Simulation summary

[SCAN+rVV10] tetragonal BaCrO4(110) surface [I41/amd], 8.3 Å thick film: calculated minimum vertical band gap = 2.838 eV; vs experimental value: bulk BaCrO4 (Pnma): band gap 2.63 eV (powder, UV-visible diffuse reflectance)